- ordered W0.6Mo0.4 [Fmmm], +1% isotropic strain within the (001) plane: EAM (force field) volume 16 Å3/atom
- PbHfO2S [P4/mmm], at 6 GPa: DFT (PBEsol) volume 16 Å3/atom
- B20 RuGe [P213]: MACE-MPA-0 (machine-learned potential) volume 15 Å3/atom
- hexagonal Mg2Ni, at a pressure of 5 GPa: EAM (force field) (remark: doubtful: it relaxed to a cell whose proportions differ from the given one's by over 8%) volume 18 Å3/atom; vs observed: Mg2Ni (P6222) at ambient pressure: volume = 17.25 Å³/atom (diffraction)
- AlIn2GaO6 [R3]: DFT (PBEsol) volume 11 Å3/atom
- TiMo2WTe8 [Pmm2], -1.5% isotropic strain within the (010) plane: rev-vdW-DF2 volume 25 Å3/atom
- GeSSe [C2], ordered C2 structure: DFT (PBEsol) volume 25 Å3/atom
- HfTaMoC3 [P-3m1], P-3m1 order with 0% unlike pairs: MACE-MPA-0 (machine-learned potential) volume 11 Å3/atom
- MoGe [P213]: DFT (PBE) volume 16 Å3/atom
- In2AlSb3 [P3m1], ε_[11-20] = +2%, uniaxial: PET-MAD-S 1.6 (machine-learned potential) volume 33 Å3/atom
- Co6GeSi5 [Pmm2]: CHGNet 0.3.0 (machine-learned potential) (remark: doubtful: it relaxed to a cell whose proportions differ from the given one's by over 8%) volume 12 Å3/atom
- MnNiF4 [Cmmm], +1.5% biaxial strain in the (100) plane: MACE-MPA-0 (machine-learned potential) volume 13 Å3/atom